DFT results

BN, 2D sheet by DFT-PBEsol → EA 1.26 eV
Al2GaNP2 [P3m1, trigonal], (11-20) facet, 7.3 Å thick film by PBE+D4 → EA 4.18 eV
LiH [Fm-3m], (110) surface, 9.8 Å film by rSCAN → EA 1.09 eV
In2GaPAs2 [Imm2, orthorhombic], (100) facet, 6.3 Å thick film by DFT-PBE → EA 4.46 eV
Ge5Si [Imm2, orthorhombic], (010) facet, slab thickness 18.1 Å, H-passivated by DFT-PBE → EA 3.89 eV
zinc-blende InP [F-43m, cubic], (110) facet, 12.5 Å thick film by HSE06@PBE → EA 3.83 eV [measured: electron affinity 4.38 eV (single crystal, (110) face, photoelectric threshold minus gap)]
Hg3AsSe3SI [P63mc, hexagonal], 2D sheet, 2-layer slab by HSE06@PBE (remark: doubtful) → EA 3.69 eV
Sb2Te3, sheet by DFT-r2SCAN → EA 3.94 eV
Sb4SSe3Te2 [Cm, monoclinic], 2D sheet, 2-layer slab by r2SCAN+D3(BJ) (remark: doubtful) → EA 5.33 eV
WTe2, neutral antisite Te on the W sublattice (Te_{W}) in a sheet, 36-atom simulation cell by DFT-HSE06 → EA 4.29 eV
GaSb, slab model of the (110) surface, thickness ≈ 9 Å, P substituted for the outermost Sb by DFT-PBE → EA 4.32 eV
Pb3SeTe2 [Immm], (001) surface, 20.1 Å film by DFT-PBE → EA 4.26 eV
Al2TeSe, sheet by PBE+D3(BJ) (remark: doubtful) → EA 3.61 eV
GeSnO4 [Cmmm], (010) surface, 6.6 Å film by HSE06@PBE → EA 6.19 eV
AuYS2 [P3m1, trigonal], (11-20) facet, 6.6 Å thick film by revPBE → EA 3.25 eV
B1 PbTe, (110) facet, 13.7 Å thick film by DFT-PBE → EA 3.69 eV [measured: PbTe (Fm-3m): electron affinity 4.6 eV (photoemission)]
tetragonal ZrOS [P4/nmm], (100) surface, 9.0 Å film by HSE06@PBE → EA 3.79 eV
GaAlSe3 [Cm], (010) surface, 3.8 Å film by DFT-PBEsol → EA 4.26 eV
Mg4ZnO5 [Immm, orthorhombic], (001) facet, 14.8 Å thick film by DFT (LDA) → EA 2.91 eV
beta-NaFeO2-type MgSiN2, (100) facet, 5.3 Å thick film by DFT-PBEsol → EA 2.50 eV
rock-salt SnSe [Fm-3m], (001) surface, 14.9 Å film by MS2 → EA 3.89 eV [measured: SnSe (orthorhombic (GeS-type, Pnma)): electron affinity 4.03 eV ((100) face, photoemission plus optical absorption)]
arsenopyrite FeAsS, (010) facet, 11.2 Å thick film by DFT-HSE06 (remark: doubtful: the step to a band edge, which was taken from another method's bands, may not hold here) → EA 4.34 eV
BiSbTe3 [C2/m, monoclinic], 2D sheet, layer number N = 1 by PBE+D3(BJ) → EA 4.21 eV
Si2GeSn [R3m, rhombohedral], (11-20) facet, slab thickness 4.1 Å, H-passivated by DFT-PBEsol → EA 3.04 eV